Calculated properties

Q: What does DFT-HSE06 give for InGa2N3 (I-4m2)?
A: The theoretical smallest valence-to-conduction band gap at the same k-point is 1.808 eV.

Task: estimate the DFT-PBEsol result for SrZrN2 (R-3m).
Answer: compression modulus 163 GPa

Task: estimate the DFT (LDA) result for WCu (P63/mmc).
Answer: formation energy from the elements 1.16 eV/atom

As measured, HfGeO4 (I41/a) has a volume of 10.34 Å³/atom (diffraction).
Q: What does DFT-r2SCAN give for HfGeO4 (hafnium germanate) (I-4m2, no. 119)?
A: The average volume per atom is 12.2 Å³/atom.

Q: What does r²SCAN+rVV10 give for SnPbSeTe (Pmn21, no. 31)?
A: The average volume per atom is 30.8 Å³/atom.

In experiments on unstrained LiInTe2 (tetragonal, I-42d), the band gap is 1.5 eV (direct).
Task: estimate the MN15-L result for chalcopyrite LiInTe2 (I-42d) (+0.8% biaxial strain in the (110) plane).
Answer: theoretical band gap 1.86 eV

Q: What does DFT-r2SCAN give for reidite (ZrSiO4) (I41/a) (+2.4% biaxial strain in the (001) plane, other dimensions held)?
A: The lowest zone-center optical phonon frequency (negative if imaginary) is 183.5 cm-1.

Task: estimate the DFT (LDA) result for KAgO2 (C2/c, no. 15) (remark: doubtful: it includes the strain energy of another functional's geometry).
Answer: formation energy from the elements -0.90 eV/atom

Q: What does DFT (LDA) give for MgZr3As (Pm-3m)?
A: The average volume per atom is 24.2 Å³/atom.

Q: What does DFT-PBEsol give for Y2InP (R-3m, no. 166)?
A: The average volume per atom is 25.3 Å³/atom.

Q: What does DFT-PBEsol give for Ti4Pt4In2BiSb (I-4, no. 82) (uniaxially strained by +4.5% along [110], zero transverse strain)?
A: The lowest zone-center optical phonon frequency (negative if imaginary) is 64.82 cm-1.

Task: estimate the DFT (LDA) result for ordered Sn0.25Si0.75 (P-4m2, no. 115) (uniaxially strained by +3% along [100], zero transverse strain) (remark: doubtful: the gap is so narrow that the bands may be crossed or inverted).
Answer: theoretical smallest valence-to-conduction band gap at the same k-point 0.137 eV

When PdS2 (Pbca) is measured, the volume is 18.99 Å³/atom (diffraction).
Q: What does SCAN+rVV10 give for 1T-palladium disulfide (P-3m1, no. 164)?
A: The average volume per atom is 17.8 Å³/atom.

Measurements on unstrained YVO4 (zircon, I41/amd) find a band gap of 3.8 eV (single crystal, optical absorption and reflectance).
Q: What does HISS+SOC give for YVO4 (I41/amd) (+1.5% shear strain between [001] and [100])?
A: The theoretical band gap is 5.39 eV.

Task: estimate the mTASK result for TiSe2 (titanium diselenide) (P21/m, no. 11).
Answer: density of states N(E) averaged over approximately EF ± 0.4 eV 0.192 states/eV per atom

When ZnSiAs2 (chalcopyrite, I-42d) at ambient pressure is measured, a = 5.61, c = 10.88 Å (298 K) and the density is 4.69 g/cm³ (pycnometric).
Q: What does DFT-r2SCAN give for chalcopyrite zinc silicon arsenide (under 1.5 GPa)?
A: The lattice parameter along the a axis is 5.571 Å, the c lattice constant is 10.86 Å, the ρ is 4.795 g/cm³, the mean nearest-neighbour (NN) spacing is 2.373 Å, the shortest Si nearest-neighbour distance is 2.353 Å and the longest Si–neighbour distance in the first coordination sphere is 2.353 Å.

Task: estimate the vdW-DF-C09 result for ordered Rb0.5K0.5AgSe (P4mm, no. 99).
Answer: electron effective mass m* 0.13 m_0

Task: estimate the DFT-PBEsol result for BaMg2Cu (R3m, no. 160).
Answer: ΘD (elastic) 194.5 K

Q: What does DFT-PBEsol give for WIn2AsO8 (Cmmm, no. 65)?
A: The average volume per atom is 11.8 Å³/atom.

Q: What does AM05 give for Mg2ZnO3 (I4/mmm, no. 139) (uniaxial [001] strain of +1.6%)?
A: The energy difference ΔE with respect to the unstrained lattice is 1.605 meV/atom and the uniaxial normal stress (compression negative) is 3.236 GPa.

Q: What does PET-OMat-S (machine-learned potential) give for YCu4Al2 (I4/mmm, no. 139)?
A: The formation energy from the elements is -0.35 eV/atom.

Task: estimate the DFT-HSE06 result for VTaGe4 (P-1, no. 2).
Answer: average volume per atom 15.2 Å³/atom

Task: estimate the DFT-HSE06 result for In2PbBr6 (R3, no. 146).
Answer: theoretical band gap 2.80 eV

Q: What does MACE-MPA-0+D3(BJ) (machine-learned potential) give for Cd2HgZn3Se6 (P3m1, no. 156)?
A: The elastic stiffness constant C44 is 12.46 GPa, the ν (Hill average) is 0.365, the longitudinal acoustic velocity (polycrystalline average) is 3.551 km/s, the polycrystalline transverse sound velocity is 1.638 km/s and the ΘD (elastic) is 186.0 K.